As measured, unstrained CoSi2 (cubic, Fm-3m) has a density of 4.9 g/cm³ (298 K). Calculations on CaF2-type cobalt disilicide (+1% biaxial strain in the (001) plane) with DFT (PBEsol) yield a theoretical density of 5.018 g/cm³, a nearest-neighbor distance averaged over all atoms of 2.313 Å, a min. Co–1NN distance of 2.313 Å, a longest center-to-vertex distance in the Co coordination polyhedron of 2.313 Å and a lattice strain perpendicular to the (001) planes of -1.148 %.
Calculations on MgScGaSnN4 [Pm, #6] with DFT (PBE) yield a CBM effective mass of 0.23 m0.
Calculations on CoGa3 [P42/mnm, #136] (+2% uniaxial strain along [100], other dimensions held) with SevenNet-l3i5 (machine-learned potential) yield an elastic strain energy of 2.786 meV per atom and a tension-positive uniaxial stress of 2.744 GPa.
With DFT (PBE), we obtain for 3C-germanium carbide a calculated lowest direct band-gap energy E_dir of 3.158 eV.
With GW (G₀W₀@PBE), we obtain for Ge2STe [Cm, #8] a calculated E_gap of 0.6 eV.
With DFT (r2SCAN), we obtain for a sheet of PdS2 a lattice parameter a of 5.428 Å, a unit-cell parameter b of 5.538 Å, a nearest-neighbor distance averaged over all atoms of 2.166 Å and a vertical distance between the top and bottom atoms of 1.275 Å.
With rev-vdW-DF2, we obtain for Y2Sc2AlN5 [R3m] (remark: doubtful: the gap is so narrow that the bands may be crossed or inverted) a calculated lowest direct band-gap energy E_dir of 0.964 eV.
Calculations on Pb2HfTaO6 [P4/mmm, #123] (+0.5% biaxial strain in the (001) plane) with DFT (PBEsol) yield a lattice strain perpendicular to the (001) planes of -0.284 %.
With DFT-LDA, we obtain for Y-123 (YBa2Cu3O7) (-4.5% biaxial strain in the (010) plane, other dimensions held) a calculated E_gap of 0.0 eV.
With DFT (r2SCAN), we obtain for manganese gallium nitride [Pm-3m, #221] a magnetization M of 2.1 μB/atom.
With rVV10, we obtain for PbMnCl6 [Pmma, #51] an E_f of -0.9 eV per atom.
Calculations on W3MoO12 [Cm, #8] with DFT (r2SCAN) yield a lattice parameter a of 10.73 Å, a unit-cell parameter b of 10.74 Å, a lattice parameter c of 3.902 Å, a theoretical density of 6.203 g/cm³, a nearest-neighbor distance averaged over all atoms of 1.786 Å and an angle β between the conventional lattice vectors a and c of 90.03 deg.
Calculations on Pb4S2SeTe [P2/m] with DFT (PBE) yield a min. Pb–1NN distance of 2.998 Å and a longest center-to-vertex distance in the Pb coordination polyhedron of 3.208 Å.
With PBE+D2, we obtain for MoSeTe [Imm2] (Imm2 order with 65% unlike pairs) a calculated E_gap of 0.7 eV.
Calculations on Si2GeO6 [C2, #5] (+0.75% biaxial strain in the (001) plane) with DFT (PBEsol) yield an elastic strain energy of 0.207 meV per atom and a direction-averaged in-plane stress σip (positive for tension) of 0.582 GPa.
Calculations on Ge3Si5 [P3m1, #156] (-2% biaxial strain in the (0001) plane) with GFN1-xTB (tight binding) yield an elastic strain energy of 10.40 meV per atom and a direction-averaged in-plane stress σip (positive for tension) of -3.765 GPa.
Calculations on GaAlO3 [R3c] (-1.5% uniaxial strain along [0001]) with DFT (PBEsol) yield a lattice parameter a of 4.906 Å, a lattice parameter c of 13.01 Å, a theoretical density of 5.319 g/cm³, a nearest-neighbor distance averaged over all atoms of 1.882 Å, a min. Ga–1NN distance of 1.913 Å and a longest center-to-vertex distance in the Ga coordination polyhedron of 2.092 Å.
Calculations on InScN2 [P3m1, #156] (+2% uniaxial strain along [1-100]) with rev-vdW-DF2 yield an elastic strain energy of 2.556 meV per atom and a tension-positive uniaxial stress of 2.711 GPa.
Calculations on Eu6Si5C2 [Pmmn] with PBE+U yield a magnetization M of 3.3 μB/atom.
With DFT (PBEsol), we obtain for InGa2N3 [I-4m2] (-2% biaxial strain in the (001) plane) an elastic strain energy of 7.093 meV per atom and a direction-averaged in-plane stress σip (positive for tension) of -4.505 GPa.
With RPBE, we obtain for fluorite-type PtAl2 [Fm-3m] (-1% biaxial strain in the (001) plane) a lowest zone-center optical phonon frequency (negative if imaginary) of 224.8 cm⁻¹.
Calculations on BaAl2ZrO6 [R32, #155] (at 6 GPa) with HSEsol yield a calculated E_gap of 4.5 eV.
Calculations on Sc2InAl3N6 [Cm, #8] (-1.5% biaxial strain in the (001) plane) with DFT (r2SCAN) yield a calculated lowest direct band-gap energy E_dir of 2.455 eV.
With PBE+D3(BJ), we obtain for GeSiO4 [Cmmm, #65] (+1% uniaxial strain along [001]) a cell volume per atom of 9 Å³ per atom.
Calculations on In5GaN6 [P3m1, #156] (-1% uniaxial strain along [11-20]) with DFT (r2SCAN) yield an elastic strain energy of 0.841 meV per atom and a tension-positive uniaxial stress of -1.702 GPa.
Measurements on GaAs (P63mc) find a highest zone-centre phonon of 267 cm⁻¹ (nanostructure, Raman scattering at room temperature). With PBE+D3(BJ), we obtain for wurtzite gallium arsenide (remark: without LO-TO splitting) a maximum zone-center phonon frequency (no LO-TO splitting) of 259 cm⁻¹.
Calculations on MgZnTe2 [P3m1, #156] with DFT-LDA yield a calculated lowest direct band-gap energy E_dir of 1.270 eV.
Calculations on Cd2MnZnS4 [Cm, #8] with DFT (PBEsol) yield a cell volume per atom of 22 Å³ per atom.
Calculations on Ba3Fe2O6 [I4/mmm, #139] with rigid-ion Morse (force field) yield an elastic constant C44 of 34.18 GPa, a Poisson's ratio (Voigt–Reuss–Hill average) of 0.327, a vL (polycrystal) of 4.934 km/s, a transverse sound velocity vt of the polycrystalline aggregate of 2.504 km/s and a Debye temperature derived from elastic moduli of 334.4 K.
Calculations on WMo3S6Se2 [Cm] (+1.5% biaxial strain in the (100) plane) with PBE+D3(BJ) (remark: doubtful) yield a CBM effective mass of 0.60 m0.
With AM05, we obtain for vacancy-ordered double perovskite rubidium hexachlorotellurate (-1.2% biaxial strain in the (001) plane) (remark: doubtful) a directionally averaged hole effective mass (harmonic mean) of 2.040 m0.
With MACE-MPA-0 (machine-learned potential), we obtain for Al3PAsSb [Imm2] (remark: without LO-TO splitting) a maximum zone-center phonon frequency (no LO-TO splitting) of 374 cm⁻¹.